{"compound": "Ag", "method": "SCC-DFTB (tight binding)", "mean atomic volume [Å³ per atom]": 19.3, "experiment": "volume = 16.87 Å³/atom (diffraction)"}